Within PBE+U, α-WCl6 is found to have a cell length a of 6.929 Å and a lattice constant c of 18.211 Å. Measurements on it find a = 6.088, c = 16.68 Å (α).
Within r2SCAN, YNiSi3 in Cmmm, #65 is found to have a cell length a of 3.925 Å, a cell length b of 20.932 Å and a lattice constant c of 3.955 Å. As measured, YNiSi3 (Cmmm) has a = 3.93, b = 21.021, c = 3.96 Å (single crystal, single-crystal X-ray diffraction, on the paper's own axes).
Na2ZnGe2S6 in Cc, #9 was studied in PBEsol, where its heat of formation equals -0.72 eV/atom.
Within r2SCAN0, rutile ZnF2 in P4_2/mnm, #136 (remark: the highest of several in any direction) is found to have a zone-centre longitudinal optic mode frequency of 521 cm-1.
Within r2SCAN+D4, C15 LuFe2 in Fd-3m, #227 is found to have a volume of 15.5 Å^3/atom.
OsO2 in P42/mnm was studied in LDA, where its cell length a equals 4.419 Å and its lattice constant c equals 3.164 Å. Measurements on OsO2 (P42/mnm) find a = 4.51, c = 3.19 Å (tetragonal).
Be3Mn4Si3O12S in P-43n, #218 was studied in vdW-DF-cx, where its cell length a equals 8.254 Å. Experimentally, it has a = 8.291 Å (helvine).
Within PBE0, huntite-type GdFe3(BO3)4 (after r2SCAN+U structural relaxation) is found to have a theoretical electronic band gap of 4.54 eV.
Within BLYP, orthoferrite YbFeO3 in Pnma, #62 is found to have a heat of formation of -2.23 eV/atom.
Nowotny–Juza LiZnP was studied in r2SCAN+rVV10, where its heat of formation equals -0.64 eV/atom.
rocksalt LiI was studied in PET-OMAD, harmonic, on a structure that the potential relaxed and DFT didn't, where its νTO(Γ) equals 156 cm-1. In experiments on it, the zone-centre TO phonon is 144 cm⁻¹ (NaCl structure).
orthorhombic Ba2SiO4 in Pnma, #62 was studied in PET-OMat (a learned potential that was trained on PBE), at its own relaxed structure and not DFT's, where its heat of formation equals -2.96 eV/atom. As measured, it has a formation enthalpy of -549.03 kcal/mol, or -3.4012 eV/atom (298 K).
Y-123 (Ba2YCu3O7) was studied in RPBE (remark: the same as without the splitting, since it is a metal in RPBE), where its highest Γ-point phonon frequency including LO-TO splitting equals 535 cm-1.
YbVO4 in I4_1/amd, #141 was studied in AM05 (remark: the same as without the splitting, since it is a metal in AM05), where its highest Γ-point phonon frequency including LO-TO splitting equals 888 cm-1.
K2Mg(CO3)2 in R-3m, #166 was studied in PBE0, where its heat of formation equals -1.97 eV/atom.
Within B3LYP, VMoO5 in P4/n, #85 is found to have a local spin moment on V of 0.65 Bohr magnetons. As measured, it has an ordered moment of 0.41 μB (for V, 2 K, neutron powder diffraction).